Simulation summary

[GGA-PBEsol] Ca5OSe4 in I-4m2: formation energy from the elements = -1.95 eV per atom
[HSE06] Pb2MgS2Se in P-3m1: calculated E_gap = 0.81 eV
[SG4] TiCu3 in Pmmn, -1% uniaxial strain along [100]: volume per atom = 12.4 A^3/atom
[GGA-PBEsol] K2Mg2SbBi in P4mm: conduction-band effective mass = 0.10 m₀
[LDA] V6RuPd in Pm-3: DOS within ~0.2 eV of EF = 0.880 states/eV per atom
[r2SCAN+rVV10+SOC] 1T-SnSe2 in P-3m1, at 2 GPa: volume per atom = 24.8 A^3/atom [measured: SnSe2 (P-3m1) at ambient pressure: volume = 25.74 Å³/atom (diffraction)]
[AM05+SOC] Co2Al3 in P-3m1: DOS within ~0.2 eV of EF = 0.790 states/eV per atom
[r²SCAN] Au2GeSe3 in Imm2: lowest ω_opt(Γ) (< 0 if imaginary) = -45.22 cm-1
[HSE06] In3Al3N2As4 in P3m1: formation energy from the elements = -0.26 eV per atom
[GGA-PBEsol] HfRu2Ti in P4/mmm, on the lattice of HfRu2In: DOS within ~0.2 eV of EF = 0.253 states/eV per atom, ⟨vF⟩ = 6.269 10⁵ m/s, direction-averaged Drude plasma frequency = 4.242 eV, ħω_p,ab = 4.293 eV, Drude plasma energy ħω_p along the c axis = 4.137 eV, ρ0λ averaged over transport directions = 18.76 10⁻¹⁶ Ω m²
[PBEsol+D3(BJ)] CsBeBrCl2 in Cc (remark: doubtful: it includes the strain energy of another functional's geometry): formation energy from the elements = -1.78 eV per atom
[AK13] KTl2TaO4 in Cm: calculated E_gap = 4.43 eV
[GGA-PBEsol] Zr3SiO in Cmcm: lowest ω_opt(Γ) (< 0 if imaginary) = 129.3 cm-1
[SCAN+rVV10] Mg2SiO4 in Fd-3m: calculated E_gap = 6.01 eV [measured: Mg2SiO4 (Pnma): optical gap = 8.4 eV (optical absorption and reflectivity)]
[HISS] LiAgO in F-43m: conduction-band effective mass = 0.25 m₀
[r²SCAN] BeCdSn2P4 in I-4 (remark: doubtful): static dielectric constant κ = 12.7
[HSE06] YZn5Sb in P4/mmm: lowest ω_opt(Γ) (< 0 if imaginary) = -39.03 cm-1
[SevenNet-l3i5 (machine-learned potential)] NiAl4 in R-3m, on the lattice of AgAl4 (remark: without LO-TO splitting): top zone-centre optical mode = 258 cm-1
[r²SCAN] NaLiIn2O4 in I-4: conduction-band effective mass = 0.33 m₀
[GGA-PBEsol] MgCdZn2S4 in R3m: conduction-band effective mass = 0.17 m₀
[PBEsol+D3] Bi2O2Se in I4/mmm, +1.5% biaxial strain in the (110) plane: volume per atom = 18.8 A^3/atom [measured: unstrained Bi2O2Se (I4/mmm): volume = 18.49 Å³/atom (diffraction)]
[r²SCAN] Na2LiRhCl6 in R3, +1.6% uniaxial strain along [0001] (remark: without LO-TO splitting): top zone-centre optical mode = 323 cm-1
[GGA-PBEsol] SrZn2GaSi in I4mm, +2.4% uniaxial strain along [100] (remark: without LO-TO splitting): top zone-centre optical mode = 318 cm-1
[r²SCAN] ZnIn2SnN4 in I-4 (remark: doubtful): isotropic average of the lattice thermal conductivity tensor at room temperature = 46.06 W/(m·K), c-axis component of the lattice thermal conductivity tensor at room temperature = 42.49 W/(m·K), average κL at room temperature (isotopically pure) = 50.20 W/(m·K)
[r²SCAN] LiGeP in R3m: conduction-band effective mass = 0.28 m₀
[GGA-PBEsol] HfZrVN2 in R3m: formation energy from the elements = -1.41 eV per atom
[HSE06] MoPt5 in Cmmm (remark: without LO-TO splitting): top zone-centre optical mode = 187 cm-1
[HSE06] delafossite CuInO2 in R-3m, +0.75% uniaxial strain along [11-20]: lowest ω_opt(Γ) (< 0 if imaginary) = 125.8 cm-1
[PBEsol+D3(BJ)] Ba2MgCd3Ge4 in C222, +0.5% biaxial strain in the (001) plane (remark: doubtful): DOS within ~0.2 eV of EF = 0.371 states/eV per atom
[GGA-PBEsol] ScZrV2Bi2 in I4mm: incompressibility = 104 GPa
[vdW-DF2] Na2CuSnCl6 in R3: calculated E_gap = 0.00 eV
[OFR2] Ti2NbAl3 in Cmmm: formation energy from the elements = -0.42 eV per atom